Computed values

We ran HISS on the point defect Bi(Ti) (site 2 of 2) in Se8SnTaTi2 (#156) (with 16.7% bismuth) and found that its density of states within about 0.4 eV of the Fermi level is 0.187 states/eV per atom. We ran HSE06 on an ultrathin sheet of MoSe4Sn (#8) (2L) and found that its density of states within about 0.2 eV of the Fermi level is 0.269 states/eV per atom. When a (001)-cut slab of F8Ni2Pt (around 8 Å in thickness, indices relative to the ordered structure's axes, outermost F exchanged for H) is calculated with HSE06, the largest spin moment on one atom is 1.805 μB. When the (010) surface of In3Ir2TiZr2 (#38) (12.9 Å thick) is calculated with r²SCAN+SOC, the density of states within about 0.2 eV of the Fermi level is 0.570 states/eV per atom. When CuO6Ta2 (#2) is calculated with PBEsol (remark: not the ground state), the lowest optical phonon at the zone centre (negative if imaginary) is 117.3 cm⁻¹. When CsH6KPd (#216) is calculated with WC, the calculated band gap is 3.43 eV. Measurements on Co4N (Pm-3m) find an ordered moment of 1.75 μB (film, for Co, 17 K, polarised neutron reflectivity at 0.5 T). We ran PBEsol on antiperovskite Co4N and found that its density of states within about 0.4 eV of the Fermi level is 1.206 states/eV per atom, its spin polarisation near the Fermi level is -70.87 % and its largest spin moment on one atom is 1.926 μB. When the point defect La(Ba) in AuBa2 (#139) (1 of 18 replaced) is calculated with PBEsol, the substitution energy is 0.29 eV. We ran HSEsol on the (001) surface of HfSiTa (#139) (14.5 Å thick) and found that its work function is 3.30 eV. We ran r²SCAN+D3(BJ) on an ultrathin sheet of Mo2S10W3 (#8) (2L) and found that its mean distance to the nearest neighbour is 2.401 Å, its height between the outermost atoms is 9.315 Å and its mean spacing of the layers is 6.196 Å. We ran r2SCAN on Cu substituting for Ru in Ru2GaB (C2/c) (1 in 12) and found that its substitution energy is 1.26 eV. We ran PET-OMat-S (machine-learned potential) on La3NPBi (P21/m) and found that its volume is 31.4 Å³ per atom. When the (10-11) surface of PtAg2 (P-3m1) (9.2 Å film) is calculated with HISS, the work function is 4.56 eV. When LiPt3 (#166) is calculated with PBEsol, the volume is 14.0 Å³ per atom. We ran r²SCANh on CoCu4S7Sn2 (#5) (remark: not the ground state) and found that its calculated band gap is 0.84 eV. We ran r²SCAN+D3(BJ) on RbMo3Se3 (P63/m) and found that its calculated band gap is 0.00 eV.